Within SevenNet-l3i5 (machine-learned potential), AuCu2Sn [F-43m] is found to have an elastic constant C11 of 83.38 GPa, an elastic constant C12 of 113.4 GPa and an elastic constant C44 of -3.74 GPa. Within PET-OMAD-S (machine-learned potential), AlBN2 [P3m1] is found to have an elastic constant C44 of 123.3 GPa. Within LDA, Te8S [C2] is found to have a formation energy of -0.01 eV/atom. Within r2SCAN, NaSnN [P63mc] is found to have a computed band gap of 1.50 eV. PtAgAu2 [P2/m] was studied in PBE (remark: doubtful: it includes the strain energy of another functional's geometry), where its formation energy equals 0.04 eV/atom. Within PBEsol, Ti3SiO4 [Imm2] is found to have a density of states within about 0.2 eV of the Fermi level of 0.364 states/eV per atom. Within HSE06@PBE, Si3C5 [P-43m] (biaxially strained by -1.5% in the (001) plane) is found to have a computed smallest direct gap of 2.167 eV. Measurements on unstrained AgInTe2 (I-42d) find a volume of 33.02 Å³/atom (diffraction). AgInTe2 [R3m] (biaxially strained by -2.4% in the (11-20) plane) was studied in AM05, where its volume equals 26.8 Å³/atom. Within LDA, SbB7P8 [P-6m2] is found to have a density of states within about 0.4 eV of the Fermi level of 0.202 states/eV per atom. Within LDA, Y3ScO6 [Cmc21] (remark: doubtful: it includes the strain energy of another functional's geometry) is found to have an energy relative to the P3m1 structure of -26.81 meV/atom. Cd2SbCl [R3m] was studied in PBEsol, where its density equals 4.907 g/cm³, its mean distance to the nearest neighbour equals 2.745 Å, its lattice constant a equals 4.670 Å, its lattice constant c equals 20.53 Å and its mean distance from the Sb site to its 4 nearest neighbours equals 2.716 Å. anatase IrO2 was studied in rSCAN (remark: doubtful: it includes the strain energy of another functional's geometry), where its energy relative to the Pa-3 structure equals 235.0 meV/atom. PbCaHf2O6 [P4/mmm] was studied in PBE, where its volume equals 13.9 Å³/atom. Within PBEsol, ZrSiO4 [Cmmm] (pressurized to 5 GPa) is found to have a hole mass (harmonic mean over directions) of 1.633 m_e. Within r2SCAN, Rh2NiAgAl12 [I4/mmm] (pressurized to 6 GPa) is found to have a volume of 14.3 Å³/atom. Measurements on LaCu2 (P6/mmm) find a volume of 20.81 Å³/atom (diffraction). Within PBEsol, LaCu2 [P6/mmm] is found to have a volume of 19.5 Å³/atom. Ge3Si3N8 [R3] (-0.5% axial strain in the [0001] direction) was studied in LDA, where its computed smallest direct gap equals 3.007 eV. Measurements on unstrained TiO2 (P42/mnm) find a volume of 10.41 Å³/atom (diffraction). TiO2 [P3121] (-1.5% uniaxial strain along [0001]) was studied in Buckingham (force field), where its volume equals 21.4 Å³/atom. Si2CGe [Pm] (pressurized to 1.5 GPa) was studied in PBEsol, where its longest distance from Si to its first shell of neighbours equals 2.373 Å and its change in volume equals -1.194 %. Within HSE06, Al4P3Sb [Amm2] is found to have a computed smallest direct gap of 1.201 eV. LaB6 [Pm-3m] (-0.75% axial strain in the [001] direction) was studied in PBEsol+D3(BJ), where its computed band gap equals 0.00 eV. Within PET-MAD-S 1.6 (machine-learned potential), VNb2CN2 [P3m1] is found to have a shear modulus (Hill average) of 193.7 GPa, a Young's modulus (Hill average) of 467.5 GPa, an elastic constant C11 of 512.2 GPa, an elastic constant C12 of 133.8 GPa, an elastic constant C13 of 99.06 GPa and an elastic constant C33 of 720.0 GPa. Within vdW-DF-cx, YSi2 [P6/mmm] is found to have a density of states within about 0.2 eV of the Fermi level of 0.611 states/eV per atom and a mean Fermi velocity of 6.698 10⁵ m/s. Within PBEsol, LuZnFeO4 [R3m] is found to have a volume of 11.7 Å³/atom. Within r2SCAN, ZrTi9Ge6 [Amm2] (at 6 GPa) is found to have a density of states within about 0.4 eV of the Fermi level of 0.628 states/eV per atom. Experimentally, MgZnO2 (alloy, P63mc) has a band gap of 4.5 eV (film). Within PBE, MgZnO2 [P4/mmm] (-2.4% [110] uniaxial strain, lateral dimensions fixed) is found to have a computed smallest direct gap of 2.772 eV. La4O3S3 [P2/m] was studied in MACE-MPA-0 (machine-learned potential), where its lowest optical phonon at the zone centre (negative if imaginary) equals -123.2 cm⁻¹. CaMn2PAs [P3m1] (at 4 GPa) was studied in r2SCAN, where its computed band gap equals 0.00 eV. As measured, WSSe (P3m1) has an optical gap of 1.9 eV (film, 1 layer, 0 K, photoluminescence). Within GW (G0W0 from PBE), 2H-WSSe (under biaxial strain of +2% in the (0001) plane, other dimensions fixed) is found to have a computed band gap of 1.16 eV. FeCo2 [C2/m] (-1.5% axial strain in the [001] direction) was studied in PBEsol, where its density of states within about 0.2 eV of the Fermi level equals 0.928 states/eV per atom, its spin polarisation near the Fermi level equals -45.72 %, its largest spin moment on one atom equals 2.436 μB, its energy relative to the unstrained cell equals 2.250 meV/atom and its uniaxial stress, positive in tension equals -4.642 GPa. Within LDA, In3ScO6 [R32] (remark: doubtful) is found to have a hole mass (harmonic mean over directions) of 2.071 m_e. Within PBE, CuZnAs [F-43m] (under biaxial strain of +2% in the (001) plane, other dimensions fixed) is found to have a density of states within about 0.2 eV of the Fermi level of 0.124 states/eV per atom, an energy relative to the unstrained cell of 7.902 meV/atom and a mean in-plane stress, positive in tension of 3.248 GPa.